Simulation summary

| Crystal | Space group | System | Theory | Result | lab value |
|---|---|---|---|---|---|
| trigonal Pb₂SnTi₃O₉ | P3̄m1, no. 164 | - | r²SCAN | cell parameter a 5.556 Å; lattice parameter c 6.804 Å; density 7.492 g/cm^3; mean NN distance 2.122 Å | - |
| Si2N2O | Cmc21 | -3.6% biaxial strain in the (010) plane | GGA-PBEsol | cell parameter a 8.609 Å; lattice parameter b 5.599 Å; lattice parameter c 4.692 Å; density 2.942 g/cm^3; mean NN distance 1.655 Å; minimum first-shell distance around O 1.622 Å | Si2N2O (Cmc21): a = 8.871, b = 5.491, c = 4.85 Å (diffraction, on the paper's own axes); unstrained Si2N2O (orthorhombic, Cmc21): density 2.81 g/cm³ (theoretical density) |
| trigonal W₄SeTe₇ | P3m1, no. 156 | - | rev-vdW-DF2 | cell parameter a 3.505 Å; lattice parameter c 27.98 Å; density 9.523 g/cm^3; mean NN distance 2.707 Å; minimum first-shell distance around Te 2.731 Å; longest Te bond length in the first coordination shell 2.739 Å | - |
| trigonal W₂S₃Se | P3m1, no. 156 | under an applied pressure of 4.5 GPa | PBE+D3(BJ) | cell parameter a 3.146 Å; lattice parameter c 11.81 Å; density 8.900 g/cm^3; mean NN distance 2.416 Å; minimum first-shell distance around W 2.392 Å; longest W bond length in the first coordination shell 2.514 Å | - |
| orthorhombic Al₇N₂P₃As₂ | Imm2, no. 44 | +1% [001] uniaxial strain | GGA-PBEsol | cell parameter a 3.703 Å; lattice parameter b 3.705 Å; lattice parameter c 35.86 Å; density 3.104 g/cm^3; mean NN distance 2.212 Å; minimum first-shell distance around N 2.021 Å | - |
| orthorhombic WMo₃Te₈ | Imm2, no. 44 | - | rVV10 | cell parameter a 3.599 Å; lattice parameter b 28.45 Å; lattice parameter c 6.233 Å; density 7.765 g/cm^3; mean NN distance 2.766 Å; minimum first-shell distance around W 2.765 Å | - |
| Fe2HfSi2 | Pbcm | -3% biaxial strain in the (100) plane | GGA-PBE | cell parameter a 7.580 Å; lattice parameter b 6.821 Å; lattice parameter c 4.866 Å; density 9.144 g/cm^3; mean NN distance 2.369 Å; minimum first-shell distance around Hf 2.680 Å | Fe2HfSi2 (orthorhombic Fe2HfSi2 type, Pbcm): a = 7.445, b = 7.054, c = 5.057 Å (powder X-ray diffraction, on the paper's own axes) |
| rhombohedral LiNbO₃ | R3c, no. 161 | -1% [11̄00] uniaxial strain | r²SCAN | cell parameter a 5.102 Å; lattice parameter c 13.92 Å; density 4.666 g/cm^3; mean NN distance 1.908 Å; minimum first-shell distance around O 1.873 Å; longest O bond length in the first coordination shell 2.252 Å | unstrained LiNbO3 (R3c): a = 5.147, c = 13.856 Å (stoichiometric), density 4.7 g/cm³ (single crystal, Li-deficient) |
| ScAlNb2O8 | C222 | +1.2% biaxial strain in the (010) plane | r²SCAN | cell parameter a 5.535 Å; lattice parameter b 9.691 Å; lattice parameter c 5.547 Å; density 4.306 g/cm^3; mean NN distance 1.966 Å; minimum first-shell distance around Sc 2.099 Å | - |
| trigonal CaZn₂Te₃ | P3m1, no. 156 | under an applied pressure of 2 GPa | GGA-PBE | cell parameter a 4.401 Å; lattice parameter c 11.46 Å; density 4.784 g/cm^3; mean NN distance 2.691 Å; average of the 4 shortest interatomic distances from the Ca site 2.967 Å | - |
| cubic MgZnSc₄Se₈ | F4̄3m, no. 216 | - | GGA-PBEsol | cell parameter a 11.00 Å; density 4.493 g/cm^3; mean NN distance 2.548 Å; minimum first-shell distance around Zn 2.468 Å; longest Zn bond length in the first coordination shell 2.468 Å | - |
| cubic Sr₂CoWS₆ | Fm3̄m, no. 225 | - | GGA-PBE | cell parameter a 9.413 Å; density 4.862 g/cm^3; mean NN distance 2.532 Å; minimum first-shell distance around S 2.326 Å; longest S bond length in the first coordination shell 2.380 Å | - |
| E-phase TiNiSi | - | (001) in-plane biaxial strain of -1.5% | GGA-PBEsol | cell parameter a 6.001 Å; lattice parameter b 3.572 Å; lattice parameter c 7.027 Å; density 5.937 g/cm^3; mean NN distance 2.360 Å; minimum first-shell distance around Si 2.274 Å | TiNiSi (Pnma): a = 6.139 Å (powder, Guinier X-ray diffraction, on the paper's own axes) |
| monoclinic Mg₃ZnO₄ | C2/m, no. 12 | (001) in-plane biaxial strain of +0.5% | GGA-PBE | cell parameter a 10.06 Å; lattice parameter b 3.037 Å; lattice parameter c 5.214 Å; density 4.286 g/cm^3; mean NN distance 2.121 Å; minimum first-shell distance around Mg 2.111 Å | - |
| orthorhombic CoSnH₃ | Cmcm, no. 63 | +1.5% [001] uniaxial strain | PBE+D3(BJ) | cell parameter a 3.222 Å; lattice parameter b 13.17 Å; lattice parameter c 4.753 Å; density 5.950 g/cm^3; mean NN distance 1.482 Å; minimum first-shell distance around Co 1.592 Å | - |
| monoclinic H₄MnO₂BrCl | Cm, no. 8 | +0.5% [010] uniaxial strain | GGA-PBE | cell parameter a 8.354 Å; lattice parameter b 8.865 Å; lattice parameter c 3.854 Å; density 2.495 g/cm^3; mean NN distance 1.412 Å; minimum first-shell distance around O 0.992 Å | - |
| WNi | P4/mmm | -1.6% biaxial strain in the (001) plane | r²SCAN | cell parameter a 2.611 Å; lattice parameter c 3.808 Å; density 15.51 g/cm^3; mean NN distance 2.611 Å; minimum first-shell distance around Ni 2.611 Å; longest Ni bond length in the first coordination shell 2.652 Å | - |
| rhombohedral HAsTe₃ | R3̄, no. 148 | under an applied pressure of 2 GPa | PBE+D3(BJ) | cell parameter a 7.112 Å; lattice parameter c 14.98 Å; density 6.965 g/cm^3; mean NN distance 2.354 Å; minimum first-shell distance around As 2.852 Å; longest As bond length in the first coordination shell 2.908 Å | - |
| monoclinic Ba₂GdRuO₆ | C2/m, no. 12 | - | PBE+U | cell parameter a 10.35 Å; lattice parameter b 5.983 Å; lattice parameter c 6.001 Å; β (conventional cell) 125.3 ° | - |
| tetragonal Zn₂SSe | P4̄m2, no. 115 | - | r²SCAN | cell parameter a 3.904 Å; lattice parameter c 5.532 Å; density 4.761 g/cm^3; mean NN distance 2.373 Å; minimum first-shell distance around Se 2.434 Å; longest Se bond length in the first coordination shell 2.434 Å | - |
| monoclinic In₃AlAs₄ | Cm, no. 8 | (001) in-plane biaxial strain of -1% | GGA-PBEsol | cell parameter a 13.86 Å; lattice parameter b 4.186 Å; lattice parameter c 7.369 Å; density 5.285 g/cm^3; mean NN distance 2.533 Å; minimum first-shell distance around In 2.597 Å | - |
| cubic Mg₃As₂ | Pn3̄m, no. 224 | - | r²SCAN | cell parameter a 6.156 Å; density 3.171 g/cm^3; mean NN distance 2.666 Å | a = 6.1 Å (diffraction); Mg3As2 (phase not stated): density 3.15 g/cm³ (298 K) |
| orthorhombic NbWSi₂ | Pmmm, no. 47 | under an applied pressure of 3 GPa | r²SCAN | cell parameter a 3.366 Å; lattice parameter b 3.846 Å; lattice parameter c 4.549 Å; density 9.388 g/cm^3; mean NN distance 2.555 Å; average of the 12 shortest interatomic distances from the Nb site 2.788 Å | - |
| tetragonal GeTiO₄ | I4₁md, no. 109 | - | GGA-PBE | cell parameter a 6.437 Å; lattice parameter c 5.938 Å; density 4.981 g/cm^3; mean NN distance 1.918 Å | - |